First-principles data

Within rev-vdW-DF2, Mo2ReSSe5 (Cm) (at 8 GPa) is found to have a density of states within about 0.2 eV of the Fermi level of 0.381 states/eV per atom. Ni2B (P63/mmc) was studied in r2SCAN, where its volume equals 9.1 Å³ per atom. When Ni2B (I4/mcm) is measured, the volume is 8.82 Å³/atom (diffraction). Within r2SCAN, Ag₂InSbSe₄ (Cccm) is found to have a volume of 23.1 Å³ per atom. Within PET-OMat-S (machine-learned potential), Pd₉NiSn₂ (P4/mmm) is found to have a bulk modulus of 151 GPa. Within rSCAN, SrZrIrAl (F4̄3m) is found to have a volume of 19.4 Å³ per atom. Within TM, rutile molybdenum(IV) oxide (biaxial ε∥ = -1.5%, (110) plane) is found to have a density of states within about 0.2 eV of the Fermi level of 0.264 states/eV per atom, a spin polarisation near the Fermi level of 75.31 % and a largest spin moment on one atom of 1.821 μB. Within WC, dimanganese nitride (P3̄1m) (120° magnetic order) is found to have a calculated band gap of 0.00 eV. Ge₄Si₅C₃ (P3m1) (biaxially strained by +1.6% in the (0001) plane, cell otherwise fixed) was studied in r2SCAN, where its density of states within about 0.4 eV of the Fermi level equals 0.090 states/eV per atom, its energy relative to the unstrained cell equals 6.059 meV/atom and its mean in-plane stress, positive in tension equals 3.754 GPa. Fe₇Co₅PdNi (P4mm) was studied in N12, where its magnetic moment equals 1.97 μB per atom. copper(II) tantalate (P4̄2₁m) was studied in r2SCAN, where its density equals 8.391 g/cm³, its mean distance to the nearest neighbour equals 1.919 Å, its lattice constant a equals 4.688 Å and its lattice constant c equals 9.389 Å. Within HSE06, Ruddlesden-Popper Ba₂ZrO₄ (uniaxial strain ε = +1% along [001]) is found to have a calculated smallest direct gap of 4.865 eV, a median energy of the optical transitions of 10.33 eV, an energy relative to the unstrained cell of 0.705 meV/atom and a uniaxial stress, positive in tension of 1.561 GPa. Within PBEsol, ordered CdS₀.₂₅Te₀.₇₅ (P3m1) is found to have a volume of 31.9 Å³ per atom. Within HSE06, Mg2TiO4 (Imma) (-1.6% biaxial strain in the (010) plane) is found to have a longest distance from Ti to its first shell of neighbours of 1.872 Å and a strain normal to the (010) plane of 1.073 %. Ca₅Bi₂O₂ (P4/mmm) (biaxial ε∥ = +1.2%, (001) plane) was studied in HSE06, where its strain normal to the (001) plane equals -0.516 %. Within PBEsol, BaMn₂PSb (I4mm) is found to have a formation energy of -0.54 eV per atom. Within PBEsol, CuAg5 (Cmmm) is found to have a volume of 15.8 Å³ per atom. KAgMnCl₆ (P312) was studied in r2SCAN (remark: doubtful), where its electron effective mass equals 4.30 electron masses. CrAl₃ (I4/mmm) (uniaxial strain ε = -1% along [001]) was studied in PBEsol (remark: not the ground state), where its magnetic moment equals 0.51 μB per atom. ScV₂O₆ (C2/m) was studied in r2SCAN, where its lattice constant a equals 10.04 Å, its lattice constant b equals 3.452 Å, its lattice constant c equals 7.038 Å, its density equals 3.350 g/cm³, its mean distance to the nearest neighbour equals 1.779 Å and its β of the conventional cell equals 99.30 °. Within EAM (force field), PdCu₂Al₃ (P4/mmm) (biaxial ε∥ = -1.6%, (001) plane) (remark: doubtful: it relaxed to a cell whose proportions differ from the given one's by over 8%) is found to have an energy relative to the unstrained cell of 2.100 meV/atom and a mean in-plane stress, positive in tension of -1.297 GPa. Within HSE06, Mn₃AsCl₂Br (Pm) (biaxially strained by -1.5% in the (010) plane, cell otherwise fixed) is found to have a magnetic moment of 2.14 μB per atom. Within r2SCAN+rVV10, VReSe4 (Cm) is found to have a volume of 20.4 Å³ per atom. C₆H₉N₃S₂ (P2₁) (biaxial ε∥ = +1.5%, (001) plane) was studied in LDA (remark: doubtful), where its hole mass (harmonic mean over directions) equals 4.499 m_e. Within PET-OMAD-S (machine-learned potential), Ca₂In (P6̄2m) is found to have an elastic constant C44 of 20.36 GPa, a Poisson's ratio (Hill average) of 0.279, a longitudinal speed of sound in a polycrystal of 3.770 km/s, a transverse speed of sound in a polycrystal of 2.087 km/s and an elastic Debye temperature of 218.4 K. Within r2SCAN, BeHg₄Se₅ (I4̄) (biaxial ε∥ = +1.6%, (100) plane) is found to have an energy relative to the unstrained cell of 2.451 meV/atom and a mean in-plane stress, positive in tension of 0.920 GPa. Within PBEsol, VCo₃Ge₃Si (R3) is found to have a volume of 12.3 Å³ per atom. VNi₂Si₃ (P4̄m2) was studied in r2SCAN, where its volume equals 13.2 Å³ per atom. Al₃P₂As (C2/c) was studied in PBEsol, where its formation energy equals -0.32 eV per atom. Within rev-vdW-DF2, manganese(II) selenide (P3̄m1) (biaxial ε∥ = +2%, (0001) plane) (remark: doubtful: it relaxed to a cell whose proportions differ from the given one's by over 8%) is found to have a magnetic moment of 0.00 μB per atom. ordered Hg₀.₄Cd₀.₆Se (R3m) (at the lattice parameters of Hg₂Zn₃Se₅) was studied in r2SCAN, where its calculated smallest direct gap equals 0.307 eV. Ti₁₀Mn₈FeRu (I4/mmm) was studied in EV93, where its magnetic moment equals 0.26 μB per atom. Ca3Mn2CoRu3Sb6 (F222) was studied in MACE-MPA-0 (machine-learned potential), where its shear modulus (Hill average) equals 22.53 GPa, its Young's modulus (Hill average) equals 61.59 GPa, its Poisson's ratio (Hill average) equals 0.367, its longitudinal speed of sound in a polycrystal equals 3.955 km/s, its transverse speed of sound in a polycrystal equals 1.813 km/s and its elastic Debye temperature equals 219.2 K.